CoGe4Ni2Ru (#6), (001)-plane biaxial strain: +3%
functional: optB86b-vdW
calculated electronic band gap: 0.0 eV

B2 CuZn
functional: PET-OMAD-S (machine-learned potential)
ΔE relative to the CuPt-type structure: -22.27 meV per atom

SrCaMn2Bi4 (P4mm)
functional: DFT (PBE)
remark: not the ground state
E_form: -0.3 eV/atom

gamma-trisilicon tetranitride (#227), +1.6% (110) biaxial strain, out-of-plane dimension fixed
functional: BLYP
electron band mass: 0.39 m₀
measured: Si3N4 (amorphous): electron mass = 0.5 m_e (film, approximate value)

Ba2BiO6Ta (#25)
functional: mBJ
remark: doubtful
hole conductivity effective mass (directional harmonic mean): 1.157 m₀

AlGaN2 (#156), (0001)-plane biaxial strain: +1.2%
functional: DFT (PBE)
volume: 11 A^3/atom

BiO6Pb2Ta (#225)
functional: r2SCAN meta-GGA
hole conductivity effective mass (directional harmonic mean): 0.345 m₀

TiZrGe2 (Cmmm), at 5 GPa
functional: r2SCAN meta-GGA
density of electronic states g(E) within roughly 0.2 eV on either side of the Fermi level: 0.399 states/eV per atom

Li8O6Zr (#148), +1.8% shear, axes [11-20] and [1-100]
functional: DFT (PBEsol)
E_strain: 0.568 meV per atom
shearing stress: 1.146 GPa

GeSiC (Imm2), -1% biaxial strain in the (001) plane
functional: GFN1-xTB (tight binding)
density of electronic states g(E) within roughly 0.2 eV on either side of the Fermi level: 0.072 states/eV per atom
E_strain: 2.167 meV per atom
mean in-plane stress (negative in compression): -2.147 GPa

ScHg3C (Pm-3m)
functional: PET-OMat-S (machine-learned potential)
E_form: 0.9 eV/atom

MoS2Se2W (#187), +1% (0001) biaxial strain, out-of-plane dimension fixed
functional: GFN1-xTB (tight binding)
remark: doubtful: it relaxed to a cell whose proportions differ from the given one's by over 8%; without LO-TO splitting
maximum zone-center phonon frequency (no LO-TO splitting): 392 cm-1

MgTa2O6 (Cmmm)
functional: DFT-LDA
remark: doubtful: it includes the strain energy of another functional's geometry
ΔE vs. P42/mnm order: 52.35 meV per atom

Nb4Se3 (#166)
functional: GFN1-xTB (tight binding)
remark: without LO-TO splitting
maximum zone-center phonon frequency (no LO-TO splitting): 282 cm-1

Se4Sn3Te2 (#164), (0001)-plane biaxial strain: -1%
functional: PBE+D3(BJ)
volume: 27 A^3/atom

O9Sr3TiZr2 (#65), +2.25% shear, axes [010] and [100]
functional: r²SCAN+SOC
hole conductivity effective mass (directional harmonic mean): 1.433 m₀

GaLu2Pt8Sb (#160), at 20 gigapascals
functional: SCAN
remark: doubtful: the average over energy may be far from the value at the Fermi level itself, and can even change the other way
density of electronic states g(E) within roughly 0.4 eV on either side of the Fermi level: 0.397 states/eV per atom

CCdSc3 (#221)
functional: PET-MAD-S 1.6 (machine-learned potential)
longitudinal sound velocity vl (polycrystalline): 6.457 km s⁻¹
transverse sound velocity vt of the polycrystalline aggregate: 4.053 km s⁻¹
Debye temperature from elastic constants: 501.8 K

Ta5W (#10)
functional: DFT (PBEsol)
density of electronic states g(E) within roughly 0.2 eV on either side of the Fermi level: 1.063 states/eV per atom

ScAlN2 (P3m1)
functional: r2SCAN meta-GGA
calculated lowest direct band-gap energy E_dir: 3.502 eV

sodium hydride (NaH) (#225), +2% (001) biaxial strain, out-of-plane dimension fixed
functional: DFT (PBE)
remark: without LO-TO splitting
maximum zone-center phonon frequency (no LO-TO splitting): 500 cm-1
measured: unstrained NaH (Fm-3m): highest zone-centre phonon = 500.3 cm⁻¹ (powder, zone-centre TO phonon)

InGa2P2Sb (Imm2)
functional: DFT (PBE)
bulk modulus B0: 56 GPa

NbO4Zr (#115)
functional: MACE-MPA-0 (machine-learned potential)
remark: without LO-TO splitting
maximum zone-center phonon frequency (no LO-TO splitting): 566 cm-1

Ba2PS6Sb (#225)
functional: revPBE+D3(BJ)
calculated electronic band gap: 0.0 eV

CdZn2O3 (P3m1)
functional: HSE06@PBE
calculated electronic band gap: 1.4 eV

Na2CO3 (C2/m), +1.5% biaxial strain in the (001) plane
functional: r2SCAN meta-GGA
first-shell O bond distance (max.): 1.290 Å
out-of-plane strain ε⊥ for the (001) orientation: -1.311 %

Cu2Ir (#139)
functional: r2SCAN meta-GGA
density of electronic states g(E) within roughly 0.2 eV on either side of the Fermi level: 0.851 states/eV per atom
average Fermi velocity: 3.933 10⁵ m/s

S6SnTiZr, nanosheet
functional: DFT (PBE)
ionisation energy: 6.3 eV

Se3TeZr2 (#164)
functional: DFT-LDA
volume: 25 A^3/atom

As4ErFe4Rb (#65)
functional: DFT (PBE)
unit cell dimension a: 5.629 Å
lattice parameter b: 11.16 Å
unit-cell parameter c: 5.648 Å

paraelectric LiNbO3 (R-3c), -2% biaxial strain in the (11-20) plane
functional: DFT (PBE)
calculated electronic band gap: 2.6 eV
measured: unstrained LiNbO3 (R3c): band gap = 4.0 eV (approximate)

rock-salt CsCl (Fm-3m)
functional: DFT (PBEsol)
remark: without LO-TO splitting
maximum zone-center phonon frequency (no LO-TO splitting): 98 cm-1
measured: CsCl (Pm-3m): highest zone-centre phonon = 101 cm⁻¹ (film, far-infrared transmission)